Crystal; Space group; Case; Functional; Result; lab value
GeSi13; R3m; -1% biaxial strain in the (0001) plane; Tersoff (force field); "strain-induced change in total energy 2.702 meV/atom; average in-plane stress (tensile positive) -2.168 GPa"; -
In2SeS; -; sheet; PBEsol; ΔEf -0.49 eV atom⁻¹; -
Lu4AlNbO10; Cc; -2.4% biaxial strain in the (100) plane; SevenNet-l3i5 (machine-learned potential); "strain-induced change in total energy 7.401 meV/atom; average in-plane stress (tensile positive) -3.470 GPa"; -
t-zirconium dioxide; -; -; GW (G₀W₀@PBE); theoretical bandgap 5.58 eV; band gap 5.8 eV (tetragonal)
Tl3AsSe3 (thallium arsenic selenide); R3m; at 3 GPa; r2SCAN; temperature of fusion (T_fus) 770.0 K; Tl3AsSe3 (R3m) at ambient pressure: melting point 584 K (thermal analysis and quenching in sealed silica tubes)
Sb4GaVO10; Cm; -; r2SCANh; theoretical bandgap 3.06 eV; -
ScAlO3 (scandium aluminate); C2/c; at 8 GPa; r2SCAN; "longest Al–neighbour distance in the first coordination sphere 1.864 Å; volume change -3.483 %"; -
RuNi3Si4; R3; -; SevenNet-0 (machine-learned potential); incompressibility 178 GPa; -
Nb3Ta2C2N3; Amm2; -; LAK; average DOS within approximately ±0.2 eV of the Fermi level 0.513 states/eV per atom; -
InScY6N8; C2/m; -; PBEsol0; theoretical Eg (direct) 2.220 eV; -
Ti4CN3; Pm-3m; at 2.5 GPa; PBEsol; mean atomic volume 9.3 A^3/atom; -
Al4In3P3As4; R3m; -1.6% biaxial strain in the (0001) plane; PET-OMAD-S+D3(BJ) (machine-learned potential); "strain-induced change in total energy 5.455 meV/atom; average in-plane stress (tensile positive) -2.396 GPa"; -
Pb4SnSe4Te; R3m; -0.75% biaxial strain in the (0001) plane; LDA; "strain-induced change in total energy 0.750 meV/atom; average in-plane stress (tensile positive) -0.575 GPa"; -
AgCu3O2; Cmce; -2% uniaxial strain along [100]; CHGNet 0.3.0 (machine-learned potential); mean atomic volume 14.4 A^3/atom; -
AlNb6As; Pm-3; -; PBEsol; ΔEf -0.31 eV atom⁻¹; -
MoMnN2; P-6m2; at 12 GPa; HSEsol; maximum local spin moment 2.917 Bohr magnetons; -